r2SCAN meta-GGA gives ordered Ba$_{2.5}$Sr$_{1.5}$CaZn [I4mm, No. 107] (I4mm order with 53% unlike pairs) a density ρ of 3.325 g/cm³, a mean nearest-neighbour (NN) spacing of 3.780 Å, a unit cell dimension a of 5.829 Å and a unit-cell parameter c of 34.10 Å.

BEEF-vdW gives CdLi$_5$ [P-62m, No. 189] a DOS near E$_F$ (about ±0.2 eV) of 0.422 states/eV per atom.

r2SCAN meta-GGA gives CsHgN$_3$O$_6$ [R3, No. 146] (-1.5% biaxial strain in the (0001) plane) a volume of 15.3 Å3/atom.

r2SCAN meta-GGA predicts that Al$_6$N$_2$P$_3$As [P3m1, No. 156] has a density ρ of 2.884 g/cm³, a mean nearest-neighbour (NN) spacing of 2.134 Å, a unit cell dimension a of 3.638 Å, a unit-cell parameter c of 17.97 Å and an average distance from the Al site to the atoms in its nearest-neighbour shell of 2.216 Å.

HSE06 hybrid DFT gives ordered Mg$_{0.5}$Cd$_{0.25}$Zn$_{0.25}$Te [I-42m, No. 121] (+1% biaxial strain in the (001) plane) a calculated direct gap E$_g$,dir of 2.387 eV, an elastic strain energy of 0.840 meV per atom and an average in-plane stress (tensile positive) of 0.432 GPa.

HSE06 hybrid DFT predicts that HfZr$_2$C$_2$ [Immm, No. 71] (remark: without LO-TO splitting) has an ω$_{max}$(Γ) of 612 cm⁻¹.

DFT (PBEsol) predicts that NiAs-type magnesium selenide [P6$_3$/mmc, No. 194] has a unit cell dimension a of 3.829 Å, a unit-cell parameter c of 6.391 Å, a density ρ of 4.226 g/cm³ and a mean nearest-neighbour (NN) spacing of 2.728 Å. When MgSe (rock salt, Fm-3m) is measured, the density is 4.2 g/cm³.

r2SCAN meta-GGA predicts that MoReS$_2$Te$_2$ [Imm2, No. 44] (+1.6% biaxial strain in the (001) plane) has a calculated VBM–CBM gap of 0.00 eV.

HSE06 hybrid DFT gives full-Heusler FeCo$_2$Ga (remark: doubtful: the cells may be in different spin or electronic states, so their differences needn't come from the stated change) a bulk modulus of 99 GPa.

SCAN+rVV10 predicts that Cs2RhCl5 [P4/mmm] has a total magnetic moment per atom of 0.03 Bohr magnetons per atom.

vdW-DF-C09 predicts that CdSbP [R3m] has a bulk modulus of 54 GPa.

r2SCAN meta-GGA predicts that Sr$_4$Bi$_2$O [I4/mmm, No. 139] has a density ρ of 5.866 g/cm³, a mean nearest-neighbour (NN) spacing of 2.889 Å, a unit cell dimension a of 5.030 Å, a unit-cell parameter c of 17.55 Å and an average distance from the Sr site to the atoms in its nearest-neighbour shell of 2.654 Å. Experiment gives it a = 4.995 Å (single crystal, 298 K, single-crystal X-ray diffraction).

r2SCAN meta-GGA gives FeCo$_3$Si$_2$ [C2/m, No. 12] (at 7.5 GPa) a total magnetic moment per atom of 0.94 Bohr magnetons per atom.

TASK predicts that C10H14N4O3 [P-1] (at 2 GPa) has a conduction-band effective mass of 1.89 m_e.

PBEsol+D3(BJ) predicts that C$_7$H$_5$NS$_5$ [P-1, No. 2] (-1.5% uniaxial strain along [100]) has a calculated VBM–CBM gap of 1.00 eV.

DFT-LDA gives CrFe$_2$Pt [I-4m2, No. 119] (remark: doubtful) a volume of 11.6 Å3/atom.

mBEEF predicts that HfNb$_3$C$_3$Si [R3m, No. 160] (remark: doubtful: it includes the strain energy of another functional's geometry) has an E$_{form}$ of -0.62 eV/atom.

mBEEF gives Hf$_3$GeO [Cmcm, No. 63] (+2.4% uniaxial strain along [100], other dimensions held) a calculated VBM–CBM gap of 0.00 eV.

rMS-RPBEl predicts that Ti$_5$PbSi$_2$ [I4/mcm, No. 140] has a DOS near E$_F$ (about ±0.4 eV) of 1.120 states/eV per atom.

PET-OMat-S (machine-learned potential) gives La2Ge2Te7 [C2/m] a volume of 41.2 Å3/atom.

DFT-LDA predicts that NbRuFeIn [F-43m, No. 216] has a DOS near E$_F$ (about ±0.2 eV) of 0.281 states/eV per atom and an average electron speed at the Fermi level of 2.015 10⁵ m/s.

SevenNet-l3i5 (machine-learned potential) gives LiIn$_3$ [Pm-3m, No. 221] a bulk modulus of 33 GPa.

GLLB-SC predicts that A-type yttria [P-3m1, No. 164] has a conduction-band effective mass of 0.88 m_e.

HSE06 hybrid DFT predicts that Pb$_2$Hg$_2$ZnSe$_5$ [I-4m2, No. 119] has a calculated VBM–CBM gap of 1.22 eV.